First-principles data

| formula | space group | case | theory | remark | result | experiment |
|---|---|---|---|---|---|---|
| Y8C3NSe4 | No. 166 | P on the Se site (PSe) (site 1 of 2), 1 in 8 | r2SCAN meta-GGA | - | ΔE_sub 1.10 eV | - |
| TaFePd14 | P4/mmm | Pt substituting for Pd (site 4 of 5), 1 in 28 | MS-PBEl | doubtful: it includes the strain energy of another functional's geometry | ΔE_sub -0.25 eV | - |
| Cu2In2S3Te | No. 5 | Ag on the Cu site (AgCu), 1 in 8 | r2SCAN meta-GGA | - | ΔE_sub 0.25 eV | - |
| ZrTa2N (100) | No. 129 | 4.9 Å film | PET-OMat-S (machine-learned potential) | - | surface formation energy 2.30 J m-2 | - |
| TaRuGe (11-20) | No. 187 | 4.3 Å film | r2SCAN meta-GGA | - | mean nearest-neighbour distance 2.578 Å; geometric slab thickness excluding atomic radii 2.815 Å; smallest interatomic separation 2.546 Å | - |
| Sr2Pd2Bi3 | - | (100) surface slab, about 11 Å thick (on the ordered crystal's own axes), with As for the outermost Bi | r2SCAN meta-GGA | doubtful | workfunction 2.92 eV | - |
| NbW3S6Te2 | Cm | neutral S vacancy (site 3 of 6), 24-atom cell, from the pure elements | r2SCAN meta-GGA | doubtful: it includes the strain energy of another functional's geometry | energy of formation 2.83 eV | - |
| LaScCu3Ni | No. 156 | - | PET-OMat-S (machine-learned potential) | - | vt (polycrystal) 1.574 km s⁻¹; Debye temperature from elastic constants 202.9 K | - |
| RhCo2Pt | No. 123 | neutral vacant Rh site (VRh), 32-atom cell, from the pure elements | DFT (PBEsol) | - | energy of formation 1.86 eV | - |
| SrIrZnSn | R3m | (11-20) surface, 8.8 Å film | r2SCAN meta-GGA | - | mean nearest-neighbour distance 2.690 Å; geometric slab thickness excluding atomic radii 6.892 Å; smallest interatomic separation 2.481 Å | - |
| VCr2Mn3 | No. 123 | - | DFT (PBEsol) | - | D(E) averaged from about 0.4 eV below to about 0.4 eV above EF 1.344 states/eV per atom | - |
| La2TaNbO8 | No. 5 | - | DFT (PBEsol) | - | calculated maximum bandgap in the neighbourhood of the Fermi energy 3.703 eV; calculated electronic gap between occupied and empty levels 3.703 eV | - |
| Fe12PdPt3 | Im-3m | - | MACE-MPA-0 (machine-learned potential) | - | modulus of rigidity (Hill average) 45.29 GPa; Hill-averaged Young's modulus 124.2 GPa; Γ-point frequency of the computational cell's topmost phonon branch 207.6 cm-1; alloy formation enthalpy from the Pm-3m parent compounds Fe3Pt and Fe3Pd 1.322 meV atom⁻¹; polycrystalline Poisson's ratio ν (Hill average) 0.371 | - |
| Sr3SSe2 | No. 164 | - | HISS | - | calculated energy gap 3.52 eV | - |
| NbV5W4 | P4/mmm | (101) surface, 12.0 Å film | r2SCAN meta-GGA | - | surface formation energy 3.28 J m-2 | - |
| Cs2CdS2 | No. 72 | neutral vacant Cd site (VCd), 50-atom cell, from the pure elements | r2SCAN+D4 | - | energy of formation 4.01 eV | - |
| YZrN2 | No. 166 | Nb on the Zr site (NbZr), 1 in 7 | DFT (PBEsol) | - | ΔE_sub 1.54 eV | - |
| GaAl2P2Sb (010) | No. 8 | 4.0 Å film | r2SCAN+SOC | - | surface formation energy 0.62 J m-2 | - |
| body-centered cubic Sr (111) | - | 13.5 Å film | DFT (PBEsol) | - | D(E) averaged from about 0.2 eV below to about 0.2 eV above EF 1.422 states/eV per atom | - |
| CaCu4Al8 | C2/m | - | DFT-LDA | - | D(E) averaged from about 0.4 eV below to about 0.4 eV above EF 0.243 states/eV per atom | - |
| SrYAuSe3 | No. 11 | - | SOGGA11 | - | volume per atom 26.9 Å³/atom | - |
| HfSHBr | - | Ta substituting for Hf in a sheet, 1 in 9 | DFT (PBEsol) | - | ΔE_sub 2.97 eV | - |
| Mg2ScCd | I4/mmm | - | r2SCAN-L | - | D(E) averaged from about 0.4 eV below to about 0.4 eV above EF 0.531 states/eV per atom | - |
| TiFe2Rh | No. 216 | - | DFT (PBEsol) | - | net magnetization 1.19 μ_B/atom | - |
| InGaPAs | P2 | - | r2SCAN meta-GGA | - | a-axis length 5.768 Å; lattice parameter b 5.824 Å; lattice constant c 9.093 Å | - |
| Au8Zn2Sn (100) | No. 12 | 14.1 Å film | optB88-vdW | doubtful: it includes the strain energy of another functional's geometry | surface formation energy 1.08 J m-2 | - |
| In5Ga3PAs7 | Pmm2 | Si substituting for Ga (next to 3 As and 1 P), 1 in 6 | r2SCAN+SOC | doubtful: it includes the strain energy of another functional's geometry | ΔE_sub 1.39 eV | - |
| WCr | - | (001) surface slab, about 12 Å thick | PBEsol+DMFT | - | largest paramagnetic-state d-shell local moment at long times 0.229 μB; maximum short-time (τ = 0) d-shell moment 1.926 μB; quasi-particle mass in units of the bare band mass 1.129 | - |
| In3GaSe4 | Pm | - | PBEsol+D3 | doubtful: it includes the strain energy of another functional's geometry | ΔEf -0.50 eV per atom | - |
| V (001) | No. 227 | 6.3 Å film | r2SCAN meta-GGA | - | workfunction 3.40 eV | V (Im-3m): work function 4.3 eV |
| Sr2Bi2O2Te3 | No. 12 | - | r2SCAN meta-GGA | - | smallest interatomic separation 2.118 Å | - |
| Zn4Al | - | (10-11) surface slab, about 10 Å thick ({733} on the underlying cubic axes), with Ag for the outermost Zn | HSE06 hybrid DFT | - | calculated energy gap 0.00 eV | - |